Calculated properties

| compound | symmetry | theory | volume per atom [Å³ per atom] | observed |
|---|---|---|---|---|
| rhombohedral barium titanium oxide | - | DFT (LDA) | 12.4 | volume 12.84 Å³/atom (diffraction) |
| hexagonal Al₄P₂S₃ | P6̄m2 | DFT-PBE | 19.1 | - |
| cubic ordered Al₀.₇₅In₀.₂₅P | P4̄3m | GFN1-xTB (tight binding) | 22.7 | - |
| rhombohedral Ga₂Al₃P₄As | R3m | DFT-PBE | 21.4 | - |